First-principles data

PET-OMat-S (machine-learned potential) gives orthorhombic Ge2AsP (space group #39) (superlattice with 4/4 periodicity) a volume of 20 Å³/atom.
SevenNet-l3i5 (machine-learned potential) predicts that tetragonal Mn2Rh2Co2AlGa (space group #115) (superlattice with 1/1 periodicity) has a volume of 13 Å³/atom.
r²SCAN gives cubic LaOH (space group #216) a volume of 15 Å³/atom.
PET-OMat-S (machine-learned potential) predicts that quaternary Heusler MnFeCoGa (space group F-43m) (1 + 1 superlattice) has a volume of 11 Å³/atom.
PET-MAD-S 1.6 (machine-learned potential) gives rhombohedral Lu4Sb2BiAs (space group #166) (superlattice with 1/1 periodicity) a volume of 27 Å³/atom.
MACE-MPA-0 (machine-learned potential) gives cubic Fe3Cd (space group #223) a volume of 14 Å³/atom.
GGA-PBEsol gives rock-salt VN (space group Fm-3m) a volume of 8 Å³/atom. In the lab, VN (Fm-3m) shows a volume of 8.82 Å³/atom (293 K, diffraction).
MACE-MPA-0 (machine-learned potential) gives CsCl-type IrAl a volume of 14 Å³/atom.
rVV10 gives rhombohedral Bi4TeSeS (space group #166) (superlattice with 2/2 periodicity) a volume of 32 Å³/atom.
GGA-PBEsol predicts that trigonal AgAuAl2S4 (space group #156) (superlattice with 2/2 periodicity) has a volume of 18 Å³/atom.
PET-OMat-S (machine-learned potential) predicts that monoclinic HfZrFe7 (space group #12) (superlattice with 2/2 periodicity) has a volume of 13 Å³/atom.
r²SCAN gives monoclinic V2CoIrNi2Si6 (space group #7) (superlattice with 2/2 periodicity) a volume of 14 Å³/atom.
PET-MAD-S 1.6 (machine-learned potential) gives cubic ZrCd6 (space group #225) a volume of 24 Å³/atom.
MACE-MPA-0 (machine-learned potential) predicts that Ni2Zn2Ge (space group P-3m1) has a volume of 14 Å³/atom.
r²SCAN predicts that monoclinic TiGeO4 (space group #4) (superlattice with 4/4 periodicity) has a volume of 17 Å³/atom.
HSE06 gives Y2SnGe (space group Amm2) (1 + 1 superlattice) a volume of 25 Å³/atom.
r²SCAN predicts that orthorhombic AgGaSeS (space group #25) (superlattice with 1/1 periodicity) has a volume of 23 Å³/atom.
LDA predicts that In2BPBi2 (space group I-4m2) has a volume of 27 Å³/atom.
EAM (force field) gives orthorhombic Co2Cu2NiAg (space group #38) (superlattice with 1/1 periodicity) a volume of 13 Å³/atom.
EAM (force field) gives CoNiPt2 (space group Pmmm) (4 + 4 superlattice) a volume of 13 Å³/atom.
GGA-PBEsol gives gallium nitride a volume of 11 Å³/atom. When it is measured, the volume is 11.52 Å³/atom (diffraction).
EAM (force field) predicts that Ti6NiPt (space group F4132) (2 + 2 superlattice) has a volume of 17 Å³/atom.
LDA gives trigonal VCrN (space group #157) (superlattice with 1/1 periodicity) a volume of 10 Å³/atom.
MACE-MPA-0 (machine-learned potential) predicts that tetragonal BeHgSi2As4 (space group #82) has a volume of 22 Å³/atom.
HSE06 predicts that orthorhombic AgGa3AsPSe2 (space group #25) (superlattice with 3/3 periodicity) has a volume of 23 Å³/atom.
LDA predicts that tetragonal CrFePt6 (space group #123) (superlattice with 1/1 periodicity) has a volume of 14 Å³/atom.
r²SCAN predicts that orthorhombic NiRuAl3 (space group #65) (superlattice with 1/1 periodicity) has a volume of 13 Å³/atom.
r²SCAN predicts that orthorhombic Ta2NiRh (space group #25) (superlattice with 3/3 periodicity) has a volume of 15 Å³/atom.
r²SCAN predicts that tetragonal Ti4Co (space group #87) has a volume of 15 Å³/atom.
PET-OMat-S (machine-learned potential) gives hexagonal PuSn2 (space group #191) a volume of 26 Å³/atom.
MS-PBEl gives C15 TaCr2 a volume of 13 Å³/atom. In experiments on TaCr2 (P63/mmc), the volume is 14.11 Å³/atom (diffraction).
GGA-PBEsol predicts that calcium oxide has a volume of 14 Å³/atom. In experiments on it, the volume is 13.95 Å³/atom (298 K, diffraction).